Measurements on Bi2Ge3O9 (P63/m) find a volume of 14.86 Å³/atom (diffraction). With vdW-DF3-opt2, we obtain for Bi₂Ge₃O₉ (P6₃/m) a volume per atom of 15.0 Å^3/atom.

Experiment gives KEuGeS4 (P21) a volume of 25.33 Å³/atom (167 K, diffraction). Calculations on KEuGeS4 (P21) with vdW-DF-cx yield a volume per atom of 25.2 Å^3/atom.

With vdW-DF3-opt2, we obtain for V₂AlC MAX phase (P6₃/mmc) (remark: the same as without the splitting, since it is a metal in vdW-DF3-opt2) a highest zone-center phonon frequency with LO-TO splitting of 707 1/cm.

When CdF2 (Fm-3m) is measured, the formation enthalpy is -700.4 kJ/mol (C1 (fluorite), 298.15 K). Calculations on fluorite CdF2 (Fm-3m) with MS2 yield a formation energy of -2.14 eV/atom.

In the lab, Na3SbS4 (P-421c) shows a = 7.16, c = 7.291 Å (tetragonal, powder, structural analysis from earlier work). With SCAN, we obtain for tetragonal Na3SbS4 (P-421c) an a of 7.089 angstrom and a lattice parameter c of 7.303 angstrom.

Experimentally, Ca3Al2Si3O12 (Ia-3d) has a longitudinal speed of sound of 9.31 km/s (grossular, 298 K, Voigt-Reuss-Hill average), a transverse speed of sound of 5.453 km/s (grossular garnet, 300 K, isotropic average from elastic moduli) and a Debye temperature of 819 K (298 K, from elastic constants). With revPBE, we obtain for Ca₃Al₂Si₃O₁₂ (Ia3̄d) a longitudinal velocity of sound of 8.82 km/s, a shear sound velocity of 5.19 km/s and a Debye temperature TD of 772 K.

In the lab, YFeO3 (Pnma) shows a band gap of 2.6 eV. With HISS, we obtain for orthorhombic YFeO₃ (Pnma) (after r2SCAN+U structural relaxation) a calculated bandgap energy of 4.64 eV.

In the lab, PbHfO3 (Pbam) shows a band gap of 3.4 eV (perovskite, optical measurement). Calculations on orthorhombic PbHfO₃ (Pbam) with HSEsol yield a calculated minimum direct band gap of 3.75 eV.

With MS2, we obtain for NASICON-type RbTi₂(PO₄)₃ an elastic stiffness coefficient c33 of 236 GPa, an elastic stiffness coefficient c44 of 85.1 GPa and an elastic stiffness coefficient c66 of 54.2 GPa.

When W18O49 (P2/m) is measured, the volume is 13.13 Å³/atom (diffraction). Calculations on W₁₈O₄₉ (P2/m) with r²SCAN+D3 yield a volume per atom of 13.1 Å^3/atom.

When CuMnO2 (C2/m) is measured, a = 5.592, b = 2.883, c = 5.892 Å (on the paper's own axes). Calculations on crednerite CuMnO₂ with GGA-PBE yield an a of 5.710 angstrom, a lattice parameter b of 2.884 angstrom, a lattice parameter c of 5.920 angstrom and a β of 103.69 deg.

With revPBE, we obtain for KCu₃S₂ (C2/m) a formation energy of -0.43 eV/atom.

With r²SCAN+D3, we obtain for zircon-type LuVO₄ (I4₁/amd) a highest zone-center phonon frequency with LO-TO splitting of 978 1/cm.

Measurements on MgCr2O4 (Fd-3m) find a formation enthalpy of -1771.1 kJ/mol (298 K). With optB88-vdW, we obtain for magnesiochromite (MgCr₂O₄) a formation energy of -2.50 eV/atom.

Calculations on alpha-Sm with DFT-LDA (remark: 4f moments left out) yield a total magnetic moment per atom of 0.00 μ_B/atom.

Experimentally, CaZrO3 (Pnma) has a = 4.02 Å (perovskite, pseudocubic cell, on the paper's own axes). Calculations on orthorhombic CaZrO₃ with revPBE+D3 yield an a of 5.769 angstrom, a lattice parameter b of 8.009 angstrom and a lattice parameter c of 5.573 angstrom.